First-principles data

Experimentally, HgSe (F-43m) at ambient pressure has a volume of 28.15 Å³/atom (diffraction). Within PBE, zinc-blende HgSe (space group F-43m) (at 2 GPa) is found to have a volume per atom of 29.5 Å^3/atom. ordered In0.4Al0.6P (space group Imm2) (-2% (100) biaxial strain) was studied in GFN1-xTB (tight binding), where its volume per atom equals 22.7 Å^3/atom. Measurements on unstrained ZnO (P63mc) find a volume of 11.90 Å³/atom (293 K, diffraction). Within PBEsol+D3(BJ), zinc(II) oxide (space group F-43m) (-1% (111) biaxial strain) is found to have a volume per atom of 11.6 Å^3/atom. ordered PtGe0.5Si0.5 (space group P2_1/m) was studied in PBE, where its volume per atom equals 16.2 Å^3/atom. Within PBEsol, HfNbCN (space group P2_1/m) is found to have a volume per atom of 11.3 Å^3/atom. Within PBEsol, ordered Mg0.25Hg0.75O (space group Pm) is found to have a volume per atom of 16.0 Å^3/atom. As measured, unstrained RhSb3 (Im-3) has a volume of 24.59 Å³/atom (diffraction). Within LDA, rhodium triantimonide (space group Im-3) (-1.2% (001) biaxial strain) is found to have a volume per atom of 23.9 Å^3/atom. rock-salt beryllium telluride was studied in PET-OMAD-S (machine-learned potential), where its volume per atom equals 18.6 Å^3/atom. molybdenum borocarbide (space group I-4m2) (-1% (001) biaxial strain) was studied in PBEsol, where its volume per atom equals 9.8 Å^3/atom. Ti4Rh5Ni (space group P4/mmm) was studied in MACE-MPA-0 (machine-learned potential), where its volume per atom equals 14.6 Å^3/atom. Within PBE, PdAuSn8 (space group C222) (+2% (001) biaxial strain) is found to have a volume per atom of 26.7 Å^3/atom. YSc2Al2N5 (space group R3m) (-0.75% (10-10) biaxial strain) was studied in MACE-MPA-0+D3(BJ) (machine-learned potential), where its volume per atom equals 10.5 Å^3/atom. Within MACE-MPA-0+D3(BJ) (machine-learned potential), YSc3GaN5 (space group R3m) is found to have a volume per atom of 11.4 Å^3/atom. AgAl4 (space group P-6m2) (-2% (11-20) biaxial strain) was studied in EAM (force field) (remark: doubtful: it relaxed to a cell whose proportions differ from the given one's by over 8%), where its volume per atom equals 16.6 Å^3/atom. ordered CoNiGe0.5Si1.5 (space group Pm) (-1% (001) biaxial strain) was studied in optB86b-vdW, where its volume per atom equals 12.1 Å^3/atom. Within MACE-MPA-0 (machine-learned potential), VMn7C2 (space group P4/mmm) is found to have a volume per atom of 11.0 Å^3/atom.